First-principles data

As measured, P2O5 (amorphous) has an optical gap of 8.6 eV (UV absorption edge). With HSE06, we obtain for o'-phosphoric anhydride (Pnma, orthorhombic) a theoretical bandgap of 7.44 eV.
With r2SCAN, we obtain for triclinic Nb$_7$FeLi$_{24}$O$_{28}$ (P1, triclinic) a theoretical bandgap of 0.62 eV.
With HSE06, we obtain for cubic Al$_4$Sb$_3$As (P$\bar{4}$3m, cubic) a theoretical bandgap of 1.42 eV.
As measured, Al3GaO6 (alloy, R-3c) has a band gap of 7.88 eV (film, XPS energy-loss onset). With GW (G₀W₀@r2SCAN), we obtain for triclinic Al$_3$GaO$_6$ (P$\bar{1}$, triclinic) (start: r²SCAN) a theoretical bandgap of 7.05 eV.
Calculations on La16Ga16O47Se (C2) with HSE06 yield a theoretical bandgap of 4.33 eV.
With HSE06, we obtain for triclinic In$_8$AuAs$_7$S$_{32}$ (P1, triclinic) a theoretical bandgap of 1.00 eV.
Calculations on rhombohedral AuAg (R$\bar{3}$m, rhombohedral) with r2SCAN yield a theoretical bandgap of 0.00 eV.
Calculations on triclinic Zr$_3$Er$_4$O$_{12}$ (P$\bar{1}$, triclinic) (start: r²SCAN) with GW (G₀W₀@r2SCAN) (remark: 4f levels left out) yield a theoretical bandgap of 6.44 eV.